DFT results

Within MACE-MPA-0 (machine-learned potential), tetragonal Ba2Se2Te (#139) (remark: without LO-TO splitting) is found to have a highest Γ-point phonon frequency of 172 cm⁻¹.
Within PBEsol, cubic GeLiRhZr (#216) (remark: without LO-TO splitting) is found to have a highest Γ-point phonon frequency of 406 cm⁻¹.
Within SevenNet-0 (machine-learned potential), hexagonal HfN2SiZr4 (#187) (remark: without LO-TO splitting) is found to have a highest Γ-point phonon frequency of 422 cm⁻¹.
hexagonal B2Ir3U (#191) (uniaxial strain ε = +1.5% along [0001]) was studied in PET-OMat-S (machine-learned potential) (remark: without LO-TO splitting), where its highest Γ-point phonon frequency equals 647 cm⁻¹.
Within SevenNet-l3i5 (machine-learned potential), monoclinic La2NbO8Ta (#5) (remark: without LO-TO splitting) is found to have a highest Γ-point phonon frequency of 773 cm⁻¹.
Within MACE-MPA-0 (machine-learned potential), cubic FeH6Mg2 (#225) (remark: without LO-TO splitting) is found to have a highest Γ-point phonon frequency of 1912 cm⁻¹. Measurements on it find a highest zone-centre phonon of 1873 cm⁻¹ (Raman and inelastic neutron scattering).
triclinic CH7F5N6O2S (#2) was studied in r2SCAN+D3(BJ) (remark: without LO-TO splitting), where its highest Γ-point phonon frequency equals 3675 cm⁻¹.
MgZnHg2Te4 (I-42m) was studied in PBEsol (remark: without LO-TO splitting), where its highest Γ-point phonon frequency equals 244 cm⁻¹.